Simulation summary

At the DFT-r2SCAN level, trigonal TiS$_{2}$ (space group No. 164) shows a volume per atom of 20.2 Å3/atom. When it is measured, the volume is 18.96 Å³/atom (diffraction).
At the r²SCAN+rVV10 level, orthorhombic ZnInAsSe (space group No. 31) shows a volume per atom of 25.3 Å3/atom.
At the DFT-PBEsol level, β-Zn$_{2}$V$_{2}$O$_{7}$ (space group No. 12) shows a volume per atom of 12.0 Å3/atom. As measured, it has a volume of 12.71 Å³/atom (diffraction).
According to DFT-r2SCAN, Th6Mn23-type Zr6Fe23 (space group Fm-3m) has a volume per atom of 14.0 Å3/atom. When Zr6Fe23 (Fm-3m) is measured, the volume is 13.77 Å³/atom (diffraction).